Simulation summary

With DFT-PBE, we obtain for CsCl-type CsI (Pm-3m) a mean atomic volume of 50.8 A^3/atom. In the lab, it shows a volume of 47.62 Å³/atom (diffraction).
Calculations on tetragonal TlInSe2 (I4/mcm) with DFT-PBEsol yield a mean atomic volume of 27.2 A^3/atom. As measured, it has a volume of 27.90 Å³/atom (diffraction).
Calculations on CaSb₂Zn₂ (P-3m1, trigonal) (at p = 1 GPa) with DFT-r2SCAN yield a mean atomic volume of 25.0 A^3/atom. As measured, CaSb2Zn2 (P-3m1) at ambient pressure has a volume of 25.50 Å³/atom (diffraction).
Calculations on half-Heusler NiSbSc (-1.2% [001] uniaxial strain) with DFT (LDA) yield a mean atomic volume of 17.6 A^3/atom.
Calculations on rock-salt NaBr (Fm-3m) (+2% uniaxial strain along [001]) with DFT-r2SCAN yield a mean atomic volume of 26.4 A^3/atom. Experiment gives unstrained NaBr (Fm-3m) a volume of 26.65 Å³/atom (305 K, diffraction).
Calculations on ordered In₀.₅Ga₀.₅N (P3m1, trigonal) with DFT-PBE yield a mean atomic volume of 13.8 A^3/atom.
With PW91, we obtain for AlB2-type HfB2 (P6/mmm) a mean atomic volume of 10.0 A^3/atom. Experiment gives it a volume of 9.90 Å³/atom (diffraction).
With PET-MAD-S 1.6 (machine-learned potential), we obtain for galena (lead monosulfide) (Fm-3m, cubic) (under biaxial strain of +1.5% in the (111) plane) a mean atomic volume of 27.1 A^3/atom. Experiment gives unstrained PbS (Fm-3m) a volume of 26.15 Å³/atom (diffraction).
Calculations on BN (F-43m) (-1% biaxial strain in the (001) plane) with non-SCC DFTB (tight binding) yield a mean atomic volume of 6.2 A^3/atom. In the lab, unstrained BN (F-43m) shows a volume of 5.91 Å³/atom (diffraction).
With DFT-r2SCAN, we obtain for Cu₃Ni (P-6m2, hexagonal) a mean atomic volume of 11.1 A^3/atom.
Calculations on CaP₂Zn₂ (P-3m1, trigonal) (-2% [0001] uniaxial strain) with DFT-r2SCAN yield a mean atomic volume of 18.8 A^3/atom. Measurements on unstrained CaP2Zn2 (P-3m1) find a volume of 19.31 Å³/atom (diffraction).
Calculations on ordered Cd₀.₅Hg₀.₅S (P3m1, trigonal) with DFT-PBE yield a mean atomic volume of 26.5 A^3/atom.
With DFT-PBEsol, we obtain for ZrSb (Fm-3m) a mean atomic volume of 24.1 A^3/atom.
Calculations on AlB2-type tantalum diboride with MACE-MPA-0 (machine-learned potential) yield a mean atomic volume of 9.2 A^3/atom. As measured, it has a volume of 8.98 Å³/atom (diffraction).
Calculations on SnSi3 (P-4m2) with GFN1-xTB (tight binding) yield a mean atomic volume of 24.1 A^3/atom.
Calculations on L12 TaCo3 (Pm-3m) (+2% uniaxial strain along [001]) with DFT-PBEsol yield a mean atomic volume of 11.6 A^3/atom. In the lab, unstrained TaCo3 (Pm-3m) shows a volume of 12.36 Å³/atom (diffraction).